Simulation summary

| Formula | Symmetry | expt. | Method | Volume [Å³ per atom] |
|---|---|---|---|---|
| La4IrPtAg2 | P2/m | - | r2SCAN | 29.1 |
| K2PtS15 | Cc | volume 27.53 Å³/atom (diffraction) | r2SCAN+rVV10 | 24.9 |
| MnCr4Te8 | R-3m | - | r2SCAN+rVV10 | 26.1 |
| Pd7Pt4Ag | P-3m1 | - | r2SCAN | 15.2 |
| Ba2SiAs3 | Cmce | - | r2SCAN+rVV10 | 29.6 |
| Th3AgC | Cmcm | - | r2SCAN | 25.0 |
| BaHgZnF6 | P312 | - | r2SCAN | 17.3 |
| Ba3Sb4Se9 | P21/c | - | r2SCAN+rVV10 | 30.6 |
| Hf2FeRh | P4/mmm | - | r2SCAN | 16.4 |
| Ti12CuIn3 | P4/mmm | - | r2SCAN | 17.8 |
| NaEuP2S6 | P-1 | - | r2SCAN | 23.7 |
| K4ScNp3Se8 | R-3m | - | r2SCAN+rVV10 | 29.2 |
| NaTlIrF6 | P-31c | - | r2SCAN | 18.2 |
| Sr2Ir3PdSn4 | P-4m2 | - | r2SCAN | 22.6 |
| Ca3Ag3Ga8 | Immm | - | r2SCAN | 19.4 |
| BaSr8Ca3 | P-31m | - | r2SCAN | 54.1 |
| Cs2TlMn2Cl7 | I4/mmm | - | r2SCAN+U+rVV10 | 28.4 |
| Y4Te3S | R-3m | - | r2SCAN+rVV10 | 26.9 |
| Ba2Sr6MnTi7O22 | Cmm2 | - | r2SCAN+U | 12.9 |
| Ca2IrPt3Ge4 | P-4m2 | - | r2SCAN | 18.4 |
| KNa3Zr2Se6 | C2/m | - | r2SCAN+rVV10 | 24.8 |
| Sc4Zr5 | I4/mmm | - | r2SCAN | 23.7 |
| AlGe | P-1 | - | r2SCAN | 21.2 |
| CaHClF2 | P21/m | - | r2SCAN | 13.1 |
| Li3AgAt4 | I-42m | - | r2SCAN+rVV10 | 35.8 |
| Ba3SrMg | C2/m | - | r2SCAN | 54.8 |
| Y6Ir5Ag | Immm | - | r2SCAN | 20.4 |
| Na2TiF6 | P321 | Na2TiF6 (P-3m1): volume 13.93 Å³/atom (diffraction) | r2SCAN | 13.7 |
| Li3NpV2S6 | C2/m | - | r2SCAN | 17.6 |
| Tl3ZnCl5 | I4/mcm | - | r2SCAN+rVV10 | 27.2 |
| LaCoCuGe2 | I-4m2 | - | r2SCAN | 17.9 |
| Sn4As3Se | C2/m | - | r2SCAN+rVV10 | 24.1 |